First-principles data

[rVV10] rock-salt InP (Fm-3m): mean atomic volume = 22 Å³ per atom; vs expt.: InP (F-43m): volume = 25.27 Å³/atom (diffraction)
[PBE+D3(BJ)] 4H-SnS2 (P63mc): mean atomic volume = 23 Å³ per atom
[PET-OMAD-S (machine-learned potential)] rhombohedral ordered Mg0.5Cd0.5Te (R3m, No. 160): mean atomic volume = 34 Å³ per atom
[GGA-PBE] MnCoSb2As2 (Pm), at 16 GPa: mean atomic volume = 16 Å³ per atom
[GGA-PBE] CsLiTa2O6 (R3m): mean atomic volume = 14 Å³ per atom
[PET-OMAD-S (machine-learned potential)] tetragonal Na4AsBr (I4/mmm, No. 139), -1% (001) biaxial strain: mean atomic volume = 28 Å³ per atom
[GFN1-xTB (tight binding)] orthorhombic Ga4As3Bi (Pmm2, No. 25), +0.75% (001) biaxial strain: mean atomic volume = 27 Å³ per atom
[PET-OMat-S+D3(BJ) (machine-learned potential)] rhombohedral ordered Ge0.125Si0.875C (R3m, No. 160), under uniaxial strain of -2% in the [0001] direction: mean atomic volume = 10 Å³ per atom
[MACE-MPA-0 (machine-learned potential)] K2TaNbO6 (P4mm): mean atomic volume = 13 Å³ per atom
[r²SCAN] NaCl-type HoSb: mean atomic volume = 30 Å³ per atom; vs expt.: volume = 28.79 Å³/atom (diffraction)
[r2SCAN+SOC] tetragonal SrTiO3 (P4mm, No. 99) (remark: doubtful): mean atomic volume = 12 Å³ per atom; vs expt.: SrTiO3 (Pm-3m): volume = 11.91 Å³/atom (diffraction)
[CHGNet 0.3.0 (machine-learned potential)] cubic NaBaTiBiO6 (F-43m, No. 216), at a pressure of 3 GPa: mean atomic volume = 13 Å³ per atom
[rev-vdW-DF2] trigonal GeGa4Te7 (P-3m1, No. 164): mean atomic volume = 27 Å³ per atom
[r²SCAN] cubic Rb2MoCl6 (Fm-3m, No. 225): mean atomic volume = 28 Å³ per atom
[GGA-PBEsol] tetragonal La2RuAlO6 (P4/mmm, No. 123): mean atomic volume = 11 Å³ per atom
[SevenNet-l3i5 (machine-learned potential)] wurtzite ZnS (P63mc, No. 186), wurtzite starting geometry: mean atomic volume = 20 Å³ per atom; vs expt.: volume = 19.81 Å³/atom (diffraction)
[GGA-PBEsol] La2ScAlO6 (P4/mbm): mean atomic volume = 12 Å³ per atom
[GGA-PBEsol] β-Ga2O3: mean atomic volume = 11 Å³ per atom; vs expt.: volume = 10.44 Å³/atom (273 K, diffraction)
[revPBE] tetragonal ordered Hf0.5Zr0.5O2 (P-4m2, No. 115), +4.5% (001) biaxial strain: mean atomic volume = 13 Å³ per atom
[PET-OMat-S (machine-learned potential)] monoclinic Mn3Fe3Ga2 (C2/m, No. 12): mean atomic volume = 12 Å³ per atom
[PBE+D3(BJ)] ZrTiSe2S2 (P3m1), -0.5% biaxial strain in the (0001) plane: mean atomic volume = 21 Å³ per atom
[PBE+D3(BJ)] CuBi2ScSe5 (P3m1): mean atomic volume = 25 Å³ per atom
[PET-OMat-S (machine-learned potential)] orthorhombic MnNbGa2 (Pmn21, No. 31) (remark: not the ground state): mean atomic volume = 15 Å³ per atom
[SevenNet-0 (machine-learned potential)] monoclinic VPtNi (C2/c, No. 15), -1.2% (001) biaxial strain: mean atomic volume = 13 Å³ per atom
[GGA-PBEsol] monoclinic ordered Ge0.5Si2.5N4 (Pm, No. 6), +1.5% (001) biaxial strain: mean atomic volume = 11 Å³ per atom
[DFT-LDA] Mn6AgZnN2 (P4/mmm), +2% uniaxial strain along [110]: mean atomic volume = 11 Å³ per atom
[GGA-PBEsol] ScGaN2 (Fd-3m): mean atomic volume = 10 Å³ per atom
[DFT-LDA] RuAl2 (I4/mmm), at 20 GPa: mean atomic volume = 12 Å³ per atom
[PET-OMat-S (machine-learned potential)] AlN (F-43m), -0.75% uniaxial strain along [111]: mean atomic volume = 11 Å³ per atom; vs expt.: unstrained AlN (P63mc): volume = 10.43 Å³/atom (diffraction)
[r2SCAN+D3(BJ)] triclinic ordered Hf0.5Zr0.5S2 (P1, No. 1): mean atomic volume = 22 Å³ per atom
[PET-OMAD-S (machine-learned potential)] rhombohedral ordered Hf0.6Zr0.4N (R-3m, No. 166), at a pressure of 12 GPa: mean atomic volume = 11 Å³ per atom
[SevenNet-0 (machine-learned potential)] orthorhombic ordered Hf0.5Ti0.5SiO4 (Pmmm, No. 47): mean atomic volume = 10 Å³ per atom